DFT results

crystal  symmetry  case  experiment  theory  remark  result
thortveitite-type Sc2Si2O7  -  at 5 GPa  Sc2Si2O7 (C2/m) at ambient pressure: volume 11.47 Å³/atom (diffraction)  rigid-ion Morse (force field)  -  volume 11.3 Å³ per atom
rhombohedral As2S2Se  #160  -0.5% (0001) biaxial strain  unstrained As2S2Se (amorphous): optical gap 2.1 eV  DD-RSH-CAM  -  computed band gap 1.04 eV
Rb2CaBr4  I4/mmm  -  -  PBEsol  -  elastic constant C13 8.06 GPa; elastic constant C33 32.93 GPa; elastic constant C44 4.39 GPa; Poisson's ratio (Hill average) 0.309; longitudinal speed of sound in a polycrystal 2.822 km/s; transverse speed of sound in a polycrystal 1.485 km/s
Hf2ZrSe5Te  P3m1  -  -  LDA  -  density of states within about 0.2 eV of the Fermi level 0.167 states/eV per atom
hexagonal Mn4C2PSe  #187  -  -  vdW-DF-cx  doubtful: it includes the strain energy of another functional's geometry  formation energy -0.12 eV per atom
Sr3Cd4Si2  C2/m  -  -  PET-MAD-S 1.6 (machine-learned potential)  -  lowest optical phonon at the zone centre (negative if imaginary) 29.57 cm⁻¹
trigonal WNbSi4C6  #156  -  -  r2SCAN  -  density 5.588 g/cm³; mean distance to the nearest neighbour 1.920 Å; lattice constant a 3.126 Å; lattice constant c 16.19 Å; mean distance from the Nb site to its 4 nearest neighbours 2.073 Å
rhombohedral Mg2CdGe4O7  #160  -  -  r2SCAN  -  volume 15.6 Å³ per atom
orthorhombic Pd6AuCu2Sn3  #47  -1.5% (010) biaxial strain  -  HSE06  -  volume 15.8 Å³ per atom
V2Rh3  Immm  -  -  PET-MAD-S 1.6 (machine-learned potential)  -  bulk modulus 210 GPa
cubic MoCo4Pt  #216  +2% (001) biaxial strain  -  r2SCAN  doubtful  volume 12.5 Å³ per atom
rhombohedral ordered Ba0.5Ca0.5F  #166  -  -  r2SCAN  -  lattice constant a 4.384 Å; lattice constant c 18.96 Å; density 3.400 g/cm³; mean distance to the nearest neighbour 2.366 Å
trigonal Cu2Al3  #164  +1.6% biaxial strain parallel to (10-10), zero out-of-plane strain  -  MN15-L  -  density of states within about 0.2 eV of the Fermi level 0.231 states/eV per atom
rhombohedral MoPF6  #148  -  -  WC  doubtful: it includes the strain energy of another functional's geometry  formation energy -1.98 eV per atom
trigonal Mg3Cu2Cd2P4  #164  cell parameters taken from Mg3Cu2Zn2P4  -  PBEsol  -  density of states within about 0.4 eV of the Fermi level 0.083 states/eV per atom
monoclinic NaGaBi  #12  -  -  PBEsol  -  density of states within about 0.2 eV of the Fermi level 0.128 states/eV per atom; shear modulus (Hill average) 4.75 GPa; Young's modulus (Hill average) 13.17 GPa; Poisson's ratio (Hill average) 0.386; longitudinal speed of sound in a polycrystal 2.087 km/s; transverse speed of sound in a polycrystal 0.899 km/s
monoclinic NbSnTeS2Se  #8  -  -  r2SCAN  doubtful: it includes the strain energy of another functional's geometry  formation energy -0.61 eV per atom
tetragonal MnCoNbSi2  #119  cell parameters taken from MnCoZrSi2  -  PBEsol  -  density of states within about 0.2 eV of the Fermi level 1.003 states/eV per atom; spin polarisation near the Fermi level -47.11 %; largest spin moment on one atom 1.403 μB; magnetocrystalline anisotropy (positive for an easy axis) -0.018 meV/atom; magnetocrystalline anisotropy per volume (positive for an easy axis) -0.215 MJ/m³; orbital moment of the most magnetic element 0.021 μB
rhombohedral Ge6SnSe8  #148  -  -  vdW-DF  doubtful: it includes the strain energy of another functional's geometry  formation energy -0.16 eV per atom
monoclinic Na2YLaTe4  #10  -  -  N12-SX  -  computed band gap 1.87 eV
monoclinic Ga2Al4P5As  #8  -  -  PET-OMAD-S+D3(BJ) (machine-learned potential)  without LO-TO splitting  highest zone-center phonon frequency 451 cm⁻¹
hexagonal Y3NiLiCuAl3  #190  -  -  PBEsol  -  density of states within about 0.4 eV of the Fermi level 0.796 states/eV per atom
monoclinic RhCoRu2Ni2  #8  at 16 GPa  -  PBEsol  -  longest distance from Rh to its first shell of neighbours 2.600 Å; change in volume -5.042 %
Cs2PdH6  Fm-3m  on the lattice of Rb2PdH6  -  PET-MAD-S 1.6 (machine-learned potential)  -  bulk modulus 28 GPa